{"formula": "tetragonal LuNi2Si2", "sg": "#139", "case": "keeping the LuPt2Si2 lattice", "xc": "WC", "electronic density of states near the Fermi level (within about 0.2 eV) [states/eV per atom]": 0.638}
{"formula": "rock-salt ZrN", "sg": "#225", "case": "under biaxial strain of +0.8% in the (001) plane", "xc": "LDA", "electronic density of states near the Fermi level (within about 0.2 eV) [states/eV per atom]": 0.333, "⟨vF⟩ [10⁵ m/s]": 10.14}
{"formula": "rhombohedral In2SeS", "sg": "#160", "xc": "LDA", "remark": "doubtful: the gap is so narrow that the bands may be inverted", "directionally averaged hole effective mass (harmonic mean) [m0]": 0.103}
{"formula": "trigonal MnZn5O6", "sg": "#156", "case": "+3% [11-20] uniaxial strain", "xc": "PBE", "volume per atom [Å3/atom]": 12.7}
{"formula": "rock-salt GdN", "case": "(110)-plane biaxial strain: +1%, cell clamped out of plane", "experiment": "GdN (Fm-3m): ordered moment = 7 μB (film, 79.4 nm, for Gd, SQUID saturation magnetisation)", "xc": "PBE", "maximum site-projected spin moment [μB]": 6.805, "E_strain [meV atom⁻¹]": 3.150, "average in-plane stress (σxx + σyy)/2 (tensile > 0) [GPa]": 3.506}
{"formula": "monoclinic In3Al3P2As4", "sg": "#8", "case": "under biaxial strain of +1.6% in the (010) plane", "xc": "HSE06@PBE", "calculated smallest valence-to-conduction band gap at the same k-point [eV]": 1.341}
{"formula": "trigonal Pt2Al3", "sg": "#164", "case": "external pressure of 16 GPa", "xc": "SCAN", "electronic density of states near the Fermi level (within about 0.2 eV) [states/eV per atom]": 0.157}
{"formula": "zinc-blende AlP", "sg": "#216", "case": "under biaxial strain of +0.75% in the (001) plane", "experiment": "unstrained AlP (F-43m): zone-centre TO phonon = 13.2 THz", "xc": "PET-OMAD-S (machine-learned potential)", "remark": "without LO-TO splitting", "highest phonon wavenumber at q = 0 (without LO–TO splitting) [1/cm]": 429}
{"formula": "orthorhombic Y2GaAlN4", "sg": "#74", "case": "Imma atomic arrangement with 46% mixed pairs", "xc": "LDA", "heat of formation [eV atom⁻¹]": -1.41}
{"formula": "rhombohedral LaYO3", "sg": "#167", "xc": "r2SCAN", "directionally averaged hole effective mass (harmonic mean) [m0]": 0.988}
{"formula": "alpha-GeTe", "case": "(10-10)-plane biaxial strain: -2.4%, cell clamped out of plane", "experiment": "unstrained GeTe (rhombohedral, R3m): highest zone-centre phonon = 122 cm⁻¹ (A1 mode, Raman)", "xc": "PBE", "remark": "without LO-TO splitting", "highest phonon wavenumber at q = 0 (without LO–TO splitting) [1/cm]": 159}
{"formula": "rhombohedral Al2PAs", "sg": "#160", "case": "external pressure of 2 GPa", "xc": "HSE06", "calculated bandgap energy [eV]": 2.06}
{"formula": "orthorhombic Fe3Co2Pt", "sg": "#74", "xc": "PBE", "d_max from Co to its first coordination shell [Å]": 2.820}
{"formula": "cubic Sr2HfSnO6", "sg": "#225", "xc": "r2SCAN", "CBM effective mass [m0]": 0.36}
{"formula": "SnSi3", "sg": "R3m", "case": "+3% biaxial strain in the (0001) plane", "xc": "LDA", "E_strain [meV atom⁻¹]": 20.58, "average in-plane stress (σxx + σyy)/2 (tensile > 0) [GPa]": 4.546}
{"formula": "tetragonal HfTiO4", "sg": "#115", "case": "external pressure of 12 GPa", "xc": "TPSS", "remark": "doubtful", "directionally averaged hole effective mass (harmonic mean) [m0]": 1.443}
{"formula": "GeSn5N8", "sg": "F-43m", "xc": "HSE06@PBE", "calculated bandgap energy [eV]": 1.46}
{"formula": "TiSeTe", "case": "freestanding sheet, keeping the HfSeTe lattice", "xc": "PBE", "calculated bandgap energy [eV]": 0.00}
{"formula": "rhombohedral LaTaP2Cl2", "sg": "#166", "case": "external pressure of 2 GPa", "xc": "HSE06+D3(BJ)-ATM", "calculated bandgap energy [eV]": 0.23}
{"formula": "niningerite (MgS)", "case": "(001)-plane biaxial strain: +2%, cell clamped out of plane", "experiment": "unstrained MgS (Fm-3m): highest zone-centre phonon = 240 cm⁻¹ (infrared spectroscopy)", "xc": "LDA", "remark": "without LO-TO splitting", "highest phonon wavenumber at q = 0 (without LO–TO splitting) [1/cm]": 259}
{"formula": "rhombohedral LuMnNi4In2", "sg": "#166", "case": "under biaxial strain of -0.8% in the (0001) plane", "xc": "PBE", "unit cell dimension a [Å]": 4.367, "lattice constant c [Å]": 22.01, "mass density [g/cm³]": 9.517, "mean NN distance [Å]": 2.610, "shortest center-to-vertex distance in the Ni coordination polyhedron [Å]": 2.543, "d_max from Ni to its first coordination shell [Å]": 3.054}
{"formula": "monoclinic SbAl2BN4", "sg": "#8", "case": "external pressure of 5 GPa", "xc": "PBEsol", "unit cell dimension a [Å]": 11.23, "lattice parameter b [Å]": 2.936, "lattice constant c [Å]": 5.372, "mass density [g/cm³]": 4.936, "mean NN distance [Å]": 1.765, "⟨d⟩ from the Al site to its 4 NNs [Å]": 1.944}
{"formula": "rhombohedral InBAsBi", "sg": "#160", "xc": "PBE", "heat of formation [eV atom⁻¹]": 0.31}
{"formula": "monoclinic W2SeTe3", "sg": "#6", "xc": "r2SCAN+D3(BJ)", "remark": "doubtful", "lattice constant c [Å]": 14.03}